Co5Ni3 (Cmmm, orthorhombic) | r2SCAN meta-GGA | maximum local magnetic moment: 2.01 μB | μ_0M_s: 1.55 T | magnitude of the spin polarisation of the Fermi-level density of states: 69 % | ferromagnetic stabilization energy relative to the lowest competing magnetic order: 120 meV per magnetic atom
Ce6RuTe2 (P-62m) | r²SCAN+rVV10 (remark: the magnetic order is undecided) | maximum local magnetic moment: 1.09 μB | μ_0M_s: 0.00 T | magnitude of the spin polarisation of the Fermi-level density of states: 0.00 % | ferromagnetic stabilization energy relative to the lowest competing magnetic order: -6 meV per magnetic atom
monoclinic FeAsO4 (P21/c) | r²SCAN+rVV10 | maximum local magnetic moment: 3.79 μB | μ_0M_s: 0.00 T | ferromagnetic stabilization energy relative to the lowest competing magnetic order: -49 meV per magnetic atom [expt.: ordered moment = 4.01 μB (for Fe, 4.2 K, time-of-flight neutron powder diffraction)]
GdSc3S6 (P63/m, hexagonal) | r2SCAN meta-GGA (remark: the magnetic order is undecided) | maximum local magnetic moment: 6.98 μB | μ_0M_s: 0.00 T | ferromagnetic stabilization energy relative to the lowest competing magnetic order: 0.0 meV per magnetic atom